crystal, space group, system, theory, remark, result, observed
YScSb2O8, "I-4m2, No. 119", -, hybrid DFT (HSE06), -, formation energy from the elements -2.21 eV per atom, -
Zr2RuCo3, "R-3m, No. 166", -, DFT-LDA, -, computed band gap 0.00 eV, -
CsSbSTe, "R3m, No. 160", -, DFT (PBEsol), -, incompressibility 34 GPa, -
Sn2Zn2Se3Te, C2, -, DFT (r2SCAN), doubtful: it relaxed to a cell whose proportions differ from the given one's by over 8%, isotropic aggregate VS 1.597 km s⁻¹; ΘD (elastic) 175.1 K, -
Mg2La2Li2Si3Ge, C2, -, DFT (r2SCAN), -, volume per atom 20.9 Å³ per atom, -
SiO2, C2, -, hybrid DFT (HSE06), -, computed lowest direct bandgap 7.592 eV, "SiO2 (P42/mnm): optical gap 8.75 eV (single crystal, 290 K, optical absorption threshold)"
Pb5Se4Te, "Immm, No. 71", -, DFT (PBEsol), -, incompressibility 51 GPa, -
chalcopyrite CuAlS2, I-42d, +1% uniaxial strain along [001], DFT (PBEsol), -, frequency of the lowest Γ-point optical mode (negative values denote imaginary frequencies) 81.73 cm⁻¹; ⟨ε∞⟩ 6.917; directionally averaged long-wavelength refractive index 2.630; birefringence (ne − no) 0.001, "unstrained CuAlS2 (chalcopyrite, I-42d): refractive index 2.4"
TlCd2BO3BrCl, R3, -, DFT (PBEsol), -, elastic stiffness constant C33 22.83 GPa; elastic stiffness constant C44 3.79 GPa; Poisson's ratio from the Hill-averaged bulk and shear moduli 0.361; longitudinal sound speed in the polycrystalline material 2.883 km s⁻¹; isotropic aggregate VS 1.346 km s⁻¹; ΘD (elastic) 154.4 K, -
CsRbSi2H4, "P1, No. 1", -, AFQMC, -, atomisation energy per atom 2.727 eV per atom, -
BaSbO3, R-3, "-2.25% biaxial strain in the (11-20) plane, other dimensions held", HISS+SOC, without LO-TO splitting, highest Γ-point phonon frequency 733 cm⁻¹, "unstrained BaSbO3 (breathing-distorted cubic perovskite, Fm-3m): highest zone-centre phonon 672 cm⁻¹ (powder, Raman scattering)"
MgGaAlS3Te, P1, -, LAK, -, volume per atom 25.4 Å³ per atom, -
PbSi3Ge4, "P3m1, No. 156", -, PET-OMat-S (machine-learned potential), without LO-TO splitting, highest Γ-point phonon frequency 440 cm⁻¹, -
Nb2MoAu, "Fm-3m, No. 225", -, r²SCAN+SOC, -, density of states within about 0.2 eV of the Fermi energy 0.892 states/eV per atom; Fermi velocity averaged over the Fermi surface 3.494 10⁵ m/s, -
Pt3Cd2Cu, "P-3m1, No. 164", -, OFR2, -, density of states within about 0.2 eV of the Fermi energy 0.540 states/eV per atom, -
ZnRhF6, "R-3, No. 148", -, AM05, -, density of states within about 0.2 eV of the Fermi energy 0.826 states/eV per atom; electron spin polarization in an energy window around EF -94.57 %; largest on-site spin moment 0.677 Bohr magnetons, -
TiV2TaC4, "Pmm2, No. 25", -, SOGGA, -, computed band gap 0.00 eV, -
Lu2ScSn3O6, "C2/m, No. 12", -, hybrid DFT (HSE06), -, computed band gap 0.00 eV, -
Ti3Pt2Au, "P4/mmm, No. 123", in the Sc3Pt2Au lattice, DFT (PBEsol), -, density of states within about 0.2 eV of the Fermi energy 1.527 states/eV per atom; electron spin polarization in an energy window around EF 12.62 %; largest on-site spin moment 0.331 Bohr magnetons, -
Au2AgZn4, R-3m, -, DFT (r2SCAN), -, bulk resistivity at room temperature 9.6 micro-ohm cm, -
post-perovskite calcium stannate, -, "+2% uniaxial deformation along [100], cell otherwise fixed", hybrid DFT (HSE06), -, computed lowest direct bandgap 4.065 eV, -
TaMo4N5, "Amm2, No. 38", -, AM05, -, computed band gap 0.00 eV, -
Pd3PtAg2S6, P-3m1, at 16 GPa, hybrid DFT (HSE06), -, computed band gap 0.70 eV, -
V2ZnN, "P63/mmc, No. 194", in the Ti2ZnN lattice, WC, -, density of states within about 0.2 eV of the Fermi energy 0.690 states/eV per atom, -
CaF2-type nickel disilicide, -, "+6.75% shear, axes [110] and [001]", HISS, -, density of states within about 0.2 eV of the Fermi energy 0.229 states/eV per atom; Fermi velocity averaged over the Fermi surface 7.404 10⁵ m/s; strain energy Es 15.95 meV atom⁻¹; shear component of the stress tensor 6.788 GPa, -
NaYSe2, "P-3m1, No. 164", -, mBEEF, -, volume per atom 26.0 Å³ per atom, -
BaKAuF6, "C2, No. 5", -, DFT (PBEsol), doubtful: it relaxed to a cell whose proportions differ from the given one's by over 8%, reciprocal of the direction-averaged inverse hole effective mass 4.457 m_0, -
La3AuS6, P-1, -1.2% biaxial strain in the (001) plane, hybrid DFT (HSE06), -, computed lowest direct bandgap 1.839 eV; strain energy Es 2.442 meV atom⁻¹; average in-plane stress (tensile positive) -1.268 GPa, -
Cr2Pt, Fd-3m, -, DFT (PBEsol), -, volume per atom 12.4 Å³ per atom, -
LaAuGa6, P4/mmm, at 15 GPa, DFT (r2SCAN), -, relative volume change -12.31 %, -
Mo3W5, Cmmm, on the lattice of Ta3W5, SCAN+rVV10, -, density of states within about 0.2 eV of the Fermi energy 0.423 states/eV per atom, -
SrAlGaS4, "I222, No. 23", -, DFT (r2SCAN), doubtful, electron effective mass 0.54 m_0, -